PBEsol gives Cu2IrMn in I4/mmm, #139 an electronic DOS in a window of about ±0.2 eV centered on the Fermi energy of 0.771 states/eV per atom, a Fermi-surface average of vF of 3.093 10⁵ m/s, a spin polarization near EF of 34.62 %, a polycrystalline shear modulus in the Voigt-Reuss-Hill approximation of 68.96 GPa, a modulus of elasticity (Hill average) of 185.4 GPa and an elastic stiffness constant C11 of 241.4 GPa.
HSE06 gives Cu2MnGeS2Te2 in Fmm2 a maximum local spin moment of 4.491 μB.
PBEsol predicts that RuNi4Al5 in P4/mmm has a volume per atom of 12 Å^3/atom.
HISS predicts that VNbW2C2 in Pm (on the lattice of TaNbW2C2) has an electronic DOS in a window of about ±0.2 eV centered on the Fermi energy of 0.371 states/eV per atom.
rev-vdW-DF2 predicts that CoTi2 in I4/mmm, #139 has a magnetic moment of 0.1 Bohr magnetons per atom.
HSE06 gives BaNiO4Sr2 in C2/c, #15 (at 7.5 GPa) (remark: without LO-TO splitting) an ω_max(Γ) of 671 1/cm.
r2SCAN predicts that F4LaTe4Y3 in P2/m, #10 has a theoretical energy gap of 0.8 eV.
r2SCAN gives BGa3P3Sb in Amm2, #38 a volume per atom of 20 Å^3/atom.
GAM predicts that LaNi2Ti in Amm2, #38 (remark: doubtful: the average over energy may be far from the value at the Fermi level itself, and can even change the other way) has an electronic DOS in a window of about ±0.2 eV centered on the Fermi energy of 1.323 states/eV per atom.
mBEEF predicts that FPrSe in P4/nmm, #129 has a magnetic moment of 0.7 Bohr magnetons per atom.
PET-OMAD-S+D3(BJ) (machine-learned potential) predicts that AlN in Fm-3m, #225 ((110) plane strained biaxially by -3%) has a volume per atom of 8 Å^3/atom. As measured, unstrained AlN (P63mc) has a volume of 10.43 Å³/atom (diffraction).
r2SCAN predicts that Al2BaSe2Te2 in Cccm, #66 (under uniaxial strain of +2% in the [100] direction) has a strain energy per atom of 2.612 meV/atom and a uniaxial stress (tension positive) of 1.278 GPa.
DD-r2SCANH+SOC gives Cu2Ga2Se3Te in C2, #5 a theoretical minimum direct band gap of 1.144 eV.
HSE06 predicts that As2BaO11Ta2 in R-3m, #166 (+2.4% biaxial strain in (11-20), no Poisson relaxation) has a theoretical minimum direct band gap of 4.290 eV.
PET-OMAD-S (machine-learned potential) predicts that AlIn2N4Sc in R-3m, #166 (at 8 GPa) has a volume per atom of 11 Å^3/atom.
r2SCAN+D3(BJ)-ATM predicts that As2BIn4PSb2 in Cm, #8 ((001) plane strained biaxially by -2.4%) has a volume per atom of 26 Å^3/atom.
HSE06 predicts that O6Sr3Y2 in I4/mmm, #139 has a theoretical minimum direct band gap of 4.385 eV.
PBE0 gives InN (under uniaxial strain of -2.4% in the [11-20] direction) a volume per atom of 15 Å^3/atom. Experiment gives unstrained InN (P63mc) a volume of 15.39 Å³/atom (diffraction).
HSE06 predicts that Cu2Zr3 in I4/mmm, #139 (at 4 GPa) has an electronic DOS in a window of about ±0.2 eV centered on the Fermi energy of 0.596 states/eV per atom.
PBEsol gives CuF6GaNa2 in C2/m, #12 a polycrystalline shear modulus in the Voigt-Reuss-Hill approximation of 13.97 GPa, a modulus of elasticity (Hill average) of 36.98 GPa, a Poisson's ratio (Hill) of 0.324, a polycrystalline P-wave velocity of 3.950 km s⁻¹ and a S-wave velocity of the polycrystalline material of 2.017 km s⁻¹.
HSE06 predicts that SnZrCl6 in R-3 (-0.8% uniaxial strain along [0001]) has an average lateral strain of 0.377 %.
r2SCAN predicts that Sr2Pd in I4/mmm has a volume per atom of 35 Å^3/atom.
r2SCAN gives CsLi2Sb in R-3m, #166 a formation energy from the elements of -0.7 eV per atom.
HSE06 gives HgMg3O4 in P-6m2, #187 a formation energy from the elements of -2.0 eV per atom.